* La2YSc (Pmmm): AM05 (remark: doubtful: it relaxed to a cell whose proportions differ from the given one's by over 8%) volume 31.0 Å³/atom
* Sn3GeS6Se2 (P3m1): hybrid DFT (HSE06) theoretical band-gap energy 0.89 eV
* weberite-type La3TaO7 (Cmcm), under uniaxial strain of +1% in the [100] direction: PET-OMat-S (machine-learned potential) volume 15.3 Å³/atom
* Ti2PdPtGe2 (P-4m2): DFT (r2SCAN) theoretical density 8.628 g/cc, mean NN distance 2.564 Å, mean separation ⟨d⟩ between platinum and its 8 closest neighbors 2.574 Å, mean separation ⟨d⟩ between palladium and its 8 closest neighbors 2.564 Å
* NO2 (Im-3): PET-MAD-S 1.6+D3(BJ) (machine-learned potential) volume 12.8 Å³/atom; vs experiment: volume 12.94 Å³/atom (100 K, diffraction)
* Pd4AuIn (C2/m), at p = 6 GPa: DFT (r2SCAN) DOS within ~0.2 eV of EF 0.394 states/eV per atom
* NaCl-type NaBr, under uniaxial strain of -1% in the [110] direction: DFT (LDA) effective mass of electrons 0.29 m₀
* CaMgZn2Ga (I-4m2): DFT-PBEsol bulk modulus K 54 GPa